Compound  Space group  Method  Remark  Result  experiment
B2 ScSb  -  MS-PBEl  -  V/N 23.8 Å^3/atom  ScSb (Fm-3m): volume = 25.14 Å³/atom (diffraction)
ordered Hg₀.₅Mg₀.₅Se₀.₅Te₀.₅  Pmn2₁  hybrid DFT (HSE06)  -  V/N 30.7 Å^3/atom  -
Nb5Ni3  P4/mmm  DFT (r2SCAN)  -  calculated bandgap energy 0.00 eV  -
C₂₈H₁₂F₄N₄O₂S₂  P1̄  HSE06+D3(BJ)  doubtful  reciprocal of the direction-averaged inverse hole effective mass 1.540 m_e  -